Simulation summary

According to r²SCAN, Ni₈GaSi₂ (C2/m) has a shear elastic modulus of 62.6 GPa, a Young's modulus (Y) of 169 GPa, a lateral contraction ratio ν of 0.35, a ρ of 8.30 g cm⁻³, a bulk modulus B of 190 GPa and a Ranganathan–Ostoja-Starzewski anisotropy index of 2.7.
According to r²SCAN, Zr₂NiPtCu₂In₂ (P4̄m2) has a shear elastic modulus of 49.7 GPa, a Young's modulus (Y) of 134 GPa, a lateral contraction ratio ν of 0.35, a ρ of 9.96 g cm⁻³, a bulk modulus B of 148 GPa and a Ranganathan–Ostoja-Starzewski anisotropy index of 1.7.
According to r²SCAN, Ca₂Ni₆As₅ (I4/mmm) has a shear elastic modulus of 44.9 GPa, a Young's modulus (Y) of 118 GPa, a lateral contraction ratio ν of 0.31, a ρ of 6.62 g cm⁻³, a bulk modulus B of 104 GPa and a Ranganathan–Ostoja-Starzewski anisotropy index of 0.57.
At the r²SCAN level, Pd₂Ag₅ (C2/m) shows a shear elastic modulus of 38.2 GPa, a Young's modulus (Y) of 104 GPa, a lateral contraction ratio ν of 0.36, a ρ of 10.8 g cm⁻³, a bulk modulus B of 124 GPa and a Ranganathan–Ostoja-Starzewski anisotropy index of 1.3.
According to r²SCAN, La2AuSi (Amm2) has a shear elastic modulus of 27.6 GPa, a Young's modulus (Y) of 72.5 GPa, a lateral contraction ratio ν of 0.31, a ρ of 7.64 g cm⁻³, a bulk modulus B of 63.8 GPa and a Ranganathan–Ostoja-Starzewski anisotropy index of 0.51.
According to r2SCAN+rVV10, Pd₅SnSe₂ (I4/mmm) has a shear elastic modulus of 35.5 GPa, a Young's modulus (Y) of 89.5 GPa, a lateral contraction ratio ν of 0.26, a ρ of 9.32 g cm⁻³, a bulk modulus B of 55.7 GPa and a Ranganathan–Ostoja-Starzewski anisotropy index of 1.0.
According to r²SCAN, HoAl₃C₃ (P6₃/mmc) has a shear elastic modulus of 149 GPa, a Young's modulus (Y) of 347 GPa, a lateral contraction ratio ν of 0.16, a ρ of 5.39 g cm⁻³, a bulk modulus B of 170 GPa and a Ranganathan–Ostoja-Starzewski anisotropy index of 0.02.
According to r²SCAN, Sr2MnPt4Si3 (P-4m2) has a shear elastic modulus of 37.9 GPa, a Young's modulus (Y) of 103 GPa, a lateral contraction ratio ν of 0.36, a ρ of 9.73 g cm⁻³, a bulk modulus B of 122 GPa and a Ranganathan–Ostoja-Starzewski anisotropy index of 1.1.
At the r²SCAN level, RbTh₂(PO₄)₃ (C2/c) shows a shear elastic modulus of 48.5 GPa, a Young's modulus (Y) of 125 GPa, a lateral contraction ratio ν of 0.28, a ρ of 5.64 g cm⁻³, a bulk modulus B of 94.4 GPa and a Ranganathan–Ostoja-Starzewski anisotropy index of 0.39. As measured, RbTh2(PO4)3 (monoclinic, Cc) has a density of 5.804 g/cm³ (X-ray diffraction).
At the r²SCAN level, BiF3 (Pnma) shows a shear elastic modulus of 37.9 GPa, a Young's modulus (Y) of 95.5 GPa, a lateral contraction ratio ν of 0.26, a ρ of 8.32 g cm⁻³, a bulk modulus B of 65.1 GPa and a Ranganathan–Ostoja-Starzewski anisotropy index of 0.61. Experimentally, BiF3 (phase not stated) has a density of 8.25 g/cm³ (293 K).
According to r²SCAN, Be₃N₂ (beryllium nitride) (Ia3̄) has a shear elastic modulus of 201 GPa, a Young's modulus (Y) of 465 GPa, a lateral contraction ratio ν of 0.16, a ρ of 2.74 g cm⁻³, a bulk modulus B of 227 GPa and a Ranganathan–Ostoja-Starzewski anisotropy index of 0.03. Measurements on it find a density of 2.71 g/cm³ (α, cubic, theoretical).
At the r²SCAN level, Sr₂NbO₄ (I4/mmm) shows a shear elastic modulus of 68.2 GPa, a Young's modulus (Y) of 176 GPa, a lateral contraction ratio ν of 0.29, a ρ of 5.40 g cm⁻³, a bulk modulus B of 141 GPa and a Ranganathan–Ostoja-Starzewski anisotropy index of 0.43.
According to r²SCAN, ScMg₅Au₆ (Immm) has a shear elastic modulus of 35.1 GPa, a Young's modulus (Y) of 93.7 GPa, a lateral contraction ratio ν of 0.33, a ρ of 10.4 g cm⁻³, a bulk modulus B of 94.4 GPa and a Ranganathan–Ostoja-Starzewski anisotropy index of 1.5.
At the r²SCAN level, VCrIrSi (F-43m) shows a shear elastic modulus of 112 GPa, a Young's modulus (Y) of 296 GPa, a lateral contraction ratio ν of 0.32, a ρ of 10.8 g cm⁻³, a bulk modulus B of 273 GPa and a Ranganathan–Ostoja-Starzewski anisotropy index of 0.03.
According to r2SCAN+rVV10, CH₃N₂ORb (Pbca) has a shear elastic modulus of 12.6 GPa, a Young's modulus (Y) of 32.6 GPa, a lateral contraction ratio ν of 0.29, a ρ of 2.68 g cm⁻³, a bulk modulus B of 25.5 GPa and a Ranganathan–Ostoja-Starzewski anisotropy index of 0.32.
According to r²SCAN, Ru₂Ge (Pnma) has a shear elastic modulus of 98.9 GPa, a Young's modulus (Y) of 263 GPa, a lateral contraction ratio ν of 0.33, a ρ of 11.1 g cm⁻³, a bulk modulus B of 253 GPa and a Ranganathan–Ostoja-Starzewski anisotropy index of 0.16.
At the r²SCAN level, berthierite (FeSb₂S₄) shows a shear elastic modulus of 21.6 GPa, a Young's modulus (Y) of 53.2 GPa, a lateral contraction ratio ν of 0.23, a ρ of 4.54 g cm⁻³, a bulk modulus B of 29.5 GPa and a Ranganathan–Ostoja-Starzewski anisotropy index of 0.85. Experimentally, FeSb2S4 (Pnma) has a density of 4.66 g/cm³ (berthierite, calculated from cell data, X-ray cell) and a bulk modulus of 37.2 GPa (single crystal, 295 K, single-crystal X-ray diffraction to 8 GPa).
According to r²SCAN, Nb₆VCu (I4/mmm) has a shear elastic modulus of 40.5 GPa, a Young's modulus (Y) of 113 GPa, a lateral contraction ratio ν of 0.39, a ρ of 8.28 g cm⁻³, a bulk modulus B of 169 GPa and a Ranganathan–Ostoja-Starzewski anisotropy index of 0.34.
At the r²SCAN level, CaCu₂SiS₄ (I4̄2m) shows a shear elastic modulus of 17.1 GPa, a Young's modulus (Y) of 47.3 GPa, a lateral contraction ratio ν of 0.38, a ρ of 3.43 g cm⁻³, a bulk modulus B of 58.2 GPa and a Ranganathan–Ostoja-Starzewski anisotropy index of 2.2.
At the r²SCAN level, Hf₃ZrSb₂As₂ (P3m1) shows a shear elastic modulus of 64.1 GPa, a Young's modulus (Y) of 163 GPa, a lateral contraction ratio ν of 0.27, a ρ of 9.69 g cm⁻³, a bulk modulus B of 118 GPa and a Ranganathan–Ostoja-Starzewski anisotropy index of 1.1.
At the r²SCAN level, Sc10Ge3Sb3 (P-62m) shows a shear elastic modulus of 57.9 GPa, a Young's modulus (Y) of 142 GPa, a lateral contraction ratio ν of 0.22, a ρ of 4.99 g cm⁻³, a bulk modulus B of 84.2 GPa and a Ranganathan–Ostoja-Starzewski anisotropy index of 0.06.
According to r²SCAN, LaPtAuGa₂ (P4/nmm) has a shear elastic modulus of 28.6 GPa, a Young's modulus (Y) of 79.1 GPa, a lateral contraction ratio ν of 0.39, a ρ of 11 g cm⁻³, a bulk modulus B of 115 GPa and a Ranganathan–Ostoja-Starzewski anisotropy index of 1.8.
At the r²SCAN level, NdCuSb2 (P4/nmm) shows a shear elastic modulus of 32.0 GPa, a Young's modulus (Y) of 83.8 GPa, a lateral contraction ratio ν of 0.31, a ρ of 7.78 g cm⁻³, a bulk modulus B of 72.6 GPa and a Ranganathan–Ostoja-Starzewski anisotropy index of 0.64.
According to r²SCAN, Zr₂N (P4₂/mnm) has a shear elastic modulus of 71.4 GPa, a Young's modulus (Y) of 190 GPa, a lateral contraction ratio ν of 0.33, a ρ of 6.74 g cm⁻³, a bulk modulus B of 184 GPa and a Ranganathan–Ostoja-Starzewski anisotropy index of 8.2.